{"compound": "Rb-K-Zn-Sn compound RbKZnSn", "space_group": "P21/m", "method": "DFT-HSE06", "unit cell dimension a [Å]": 6.797, "cell parameter along the b axis [Å]": 6.499, "cell parameter along the c axis [Å]": 7.240, "crystal density [g/cm^3]": 3.347, "mean nearest-neighbour distance [Å]": 3.191, "lattice angle β of the conventional cell [degrees]": 106.7}
{"compound": "barium trisulfide (BaS3)", "space_group": "Aea2", "system": "+2.4% strain applied along the [010] axis", "method": "DFT-r2SCAN", "unit cell dimension a [Å]": 6.963, "cell parameter along the b axis [Å]": 8.837, "cell parameter along the c axis [Å]": 7.461, "crystal density [g/cm^3]": 3.378, "mean nearest-neighbour distance [Å]": 2.343, "distance from barium to the closest atom in its first coordination shell [Å]": 3.137, "experiment": "unstrained BaS3 (P-421m): density = 3.94 g/cm³ (single crystal, X-ray density, X-ray diffraction)"}
{"compound": "Zr2VW", "space_group": "R-3m", "method": "MACE-MPA-0 (machine-learned potential)", "formation energy [eV atom⁻¹]": 0.19}
{"compound": "eta-AuSn4", "space_group": "Ccce", "method": "optB88-vdW", "remark": "without LO-TO splitting", "highest Γ-point phonon frequency [cm-1]": 133}
{"compound": "BeCd4SSe4", "space_group": "Imm2", "method": "DFT-PBEsol", "V/N [Å³ per atom]": 24.9}
{"compound": "cesium calcium cadmium sulfide (Cs2CaCd2S4)", "space_group": "C2/m", "method": "DFT-PBEsol", "polycrystalline transverse sound velocity [km s⁻¹]": 1.947, "Debye temperature from elastic constants [K]": 212.4}
{"compound": "ZrTiSi", "space_group": "Fmmm", "method": "PET-OMat-S (machine-learned potential)", "bulk elastic modulus [GPa]": 126}
{"compound": "Sr-Pd-Pt-Bi compound Sr2PdPtBi2", "space_group": "Pc", "method": "DFT-r2SCAN", "remark": "without LO-TO splitting", "highest Γ-point phonon frequency [cm-1]": 171}
{"compound": "VZrCN", "space_group": "R3m", "method": "rVV10", "V/N [Å³ per atom]": 10.9}
{"compound": "MgAg2GeO4", "space_group": "I-4", "method": "TASK", "effective mass of electrons [mₑ]": 0.36}
{"compound": "platinum palladium nickel silicide (PtPdNi2Si2)", "space_group": "P4mm", "system": "+1.6% strain applied along the [001] axis", "method": "DFT-r2SCAN", "V/N [Å³ per atom]": 12.7}
{"compound": "NbSe7TeW3", "space_group": "P3m1", "method": "rVV10", "V/N [Å³ per atom]": 22.3}
{"compound": "Al2GaInSSeTe2", "space_group": "Cm", "method": "optB86b-vdW", "hole effective mass (harmonic mean over directions) [mₑ]": 0.433}
{"compound": "barium lanthanum oxide (BaLa2O4)", "space_group": "Cmcm", "method": "DFT-PBEsol", "remark": "without LO-TO splitting", "highest Γ-point phonon frequency [cm-1]": 509}
{"compound": "Ti-Co-Ni compound Ti3Co2Ni3", "space_group": "P-62m", "method": "DFT-r2SCAN", "mean density of states in a window of roughly ±0.2 eV centred on EF [states/eV per atom]": 0.848}
{"compound": "double perovskite La2LiNbO6", "system": "-0.5% (001) biaxial strain", "method": "DFT-PBEsol", "V/N [Å³ per atom]": 12.6}
{"compound": "alpha-AgGaO2", "space_group": "R-3m", "method": "GW (G₀W₀@PBEsol)", "computed bandgap [eV]": 1.71, "experiment": "band gap = 2.5 eV (3-layer polytype, powder, diffuse reflectance)"}
{"compound": "Sn2Ge3S2Se3", "space_group": "R3m", "method": "DFT-HSE06", "computed bandgap [eV]": 0.26}
{"compound": "Al4BrClI2Se4", "space_group": "P1", "system": "lattice parameters set to Al4Te4BrClI2 values", "method": "r2SCAN+D3(BJ)-ATM", "computed bandgap [eV]": 2.24}
{"compound": "Al3As4GaIn2Sb2", "space_group": "Cm", "method": "HISS+SOC", "hole effective mass (harmonic mean over directions) [mₑ]": 0.204, "enthalpy of mixing ΔH_mix from the Cm end members In3Al3As4Sb2 and Ga3Al3As4Sb2 [meV/atom]": 22.91}
{"compound": "Cs5F2H3", "space_group": "C2/m", "system": "biaxially strained by +2.4% in the (001) plane, cell otherwise fixed", "method": "DFT-PBEsol", "lowest zone-center optical phonon frequency (negative if imaginary) [cm-1]": 29.70, "mean high-frequency relative permittivity": 2.849, "mean long-wavelength refractive index": 1.688}
{"compound": "Al2As2In3P3", "space_group": "Imm2", "method": "DFT-r2SCAN", "formation energy [eV atom⁻¹]": -0.49}
{"compound": "tantalum tin platinum sulfide (TaSnPtS6)", "space_group": "Cm", "method": "rVV10", "lowest zone-center optical phonon frequency (negative if imaginary) [cm-1]": 26.73}
{"compound": "AsGa3P2", "space_group": "P3m1", "system": "-0.75% (0001) biaxial strain", "method": "MS2", "V/N [Å³ per atom]": 21.2}